Calculated properties

r2SCAN run on double perovskite La₂CoFeO₆ in P2₁/c finished: maximum magnetic moment on an individual atom = 3.77 μB, magnetisation μ0M = 0.49 T, absolute spin polarisation at the Fermi level = 43 %, energy advantage of parallel spin alignment over the best alternative arrangement = 40 meV per magnetic atom
r2SCAN+U run on Na₃FeF₆ in Fm-3m finished: net spin moment = 0.00 Bohr magnetons per atom
r2SCAN run on 2H-WSe₂ finished: optical dielectric constant calculated with r2SCAN = 11.62
r2SCAN run on TiVBN in Cmcm finished: calculated E_gap = 0.00 eV
r2SCAN run on ScZrNiC₃ in P4/nmm finished: formation enthalpy = -0.57 eV/atom
r2SCAN+rVV10 run on Cu3NbTe3S in R3m finished: formation enthalpy = -0.42 eV/atom
r2SCAN+rVV10 run on ordered RbI₀.₈Br₀.₂ in I4/m finished: formation enthalpy = -1.76 eV/atom
r2SCAN run on Ho₂S₃ in R-3 (remark: 4f moments left out) finished: net spin moment = 0.00 Bohr magnetons per atom
r2SCAN+rVV10 run on ZrSnSe₃ in Pnma finished: calculated E_gap = 0.88 eV [lab value: band gap 1.07 eV (orthorhombic needle-like phase, powder, diffuse reflectance)]
vdW-DF3-opt2 run on SrBiO2Br in Cmcm finished: volumetric mass density = 6.50 g/cc, energy relative to competing phases = -108 meV atom⁻¹
PBE run on Ag₂MnSnSe₄ in I-42m finished: volumetric mass density = 5.31 g/cc, energy relative to competing phases = 42 meV atom⁻¹, energy of cohesion = 3.11 eV/atom, density of states at the Fermi level = 0.02 per eV per atom
r2SCAN run on Sr3Mg3Sb4 in I-43d finished: volume = 30.5 Å^3/atom
PBE run on W₂O₃ in R-3c, spin-paired calculation finished: volumetric mass density = 12.78 g/cc, energy of cohesion = 6.72 eV/atom, density of states at the Fermi level = 0.10 per eV per atom
PBE run on PaCoSbAs in P4/nmm finished: formation enthalpy = -0.65 eV/atom
r2SCAN run on LiCuNi2O4 in P-1 finished: volume = 8.9 Å^3/atom
r2SCAN+rVV10 run on Tl₃BO₃ in P6₃/m finished: volumetric mass density = 8.26 g/cc, energy relative to competing phases = -38 meV atom⁻¹, energy of cohesion = 4.59 eV/atom